First-principles data

| crystal | space group | functional | volume [Å³ per atom] | lab value |
|---|---|---|---|---|
| Hf3Cd2N2 | P63/mmc, no. 194 | r2SCAN meta-GGA | 15.8 | - |
| Ni2RhSi6 | Immm | DFT (PBEsol) | 13.6 | - |
| BiW2S4Cl2F | P1, no. 1 | r2SCAN meta-GGA | 23.2 | - |
| CsGaSe2-mC64 | - | HSE06 hybrid DFT | 32.8 | - |
| CuSO4 | P-1, no. 2 | r2SCAN+U+rVV10 | 11.8 | CuSO4 (Pnma): volume 11.36 Å³/atom (diffraction) |
| Cr2Ti2O7 | P-1 | r2SCAN+U | 10.2 | - |
| CrNbN | P4/nmm, no. 129 | r2SCAN meta-GGA | 11.3 | volume 11.36 Å³/atom (diffraction) |
| TiTaAl2 | P4/mmm, no. 123 | OFR2 | 16.0 | - |